K2CaIBr3 (Cm), +3% uniaxial strain along [010] by SCAN -> computed band gap 4.25 eV
PdNi2Ga (P4/mmm), +1.6% biaxial strain in the (110) plane, other dimensions held by revTPSS -> computed band gap 0.00 eV
thortveitite-type Sc2Ge2O7, biaxially strained by +3% in the (100) plane by hybrid DFT (HSE06) -> computed band gap 5.93 eV
ZnAl2Se4 (I-4) by evGW0@PBEsol -> computed band gap 3.70 eV [experimental value: band gap 3.52 eV (13 K, optical energy gap)]
In6N5P (P31m) by hybrid DFT (HSE06) -> computed band gap 0.59 eV
alpha-PbO2-type SnO2 (Pbcn) by hybrid DFT (HSE06) -> computed band gap 3.14 eV [experimental value: SnO2 (Pbcn): band gap 3.74 eV (film, optical transmission)]
ScLuB2O6 (R-3), uniaxial ε_[0001] = +1%, ε_⊥ = 0 by WC -> computed band gap 4.38 eV
OsBeGe (I4mm), at the lattice parameters of BeOsSi by N12 -> computed band gap 0.41 eV
ScLa2 (Cmcm) by hybrid DFT (HSE06) -> computed band gap 0.00 eV
delafossite CoPtO2, [1-100], [11-20] shear strain component = +1.5% by rev-vdW-DF2 -> computed band gap 0.00 eV [experimental value: unstrained CoPtO2 (delafossite 3R, R-3m): band gap 0 eV (metallic, no gap)]
WSTe (R3m), -1.5% biaxial strain in (0001), no Poisson relaxation by HSE06+D3(BJ) -> computed band gap 1.09 eV
AlAgZr2 (Pmmm) by MS-B86bl -> computed band gap 0.00 eV
PdZr2 (Fmmm) by TM -> computed band gap 0.00 eV
In2Al2PBi3 (P3m1) by DFT (PBEsol) -> computed band gap 0.00 eV
GaB4As5 (Cm) by N12 -> computed band gap 0.57 eV
Zr3B4 (Immm) by DFT (LDA) -> computed band gap 0.00 eV